First-principles data

| Formula | Space group | System | Method | Remark | Result | observed |
|---|---|---|---|---|---|---|
| B2 NiMn | Pm-3m | - | PBEsol | - | K0 177 GPa | - |
| 4H-Ge | P63/mmc | +2.25% biaxial strain in the (0001) plane | LDA | without LO-TO splitting | maximum zone-center phonon frequency (no LO-TO splitting) 292 cm^-1 | unstrained Ge (Fd-3m): highest zone-centre phonon 301 cm⁻¹ (Raman spectroscopy) |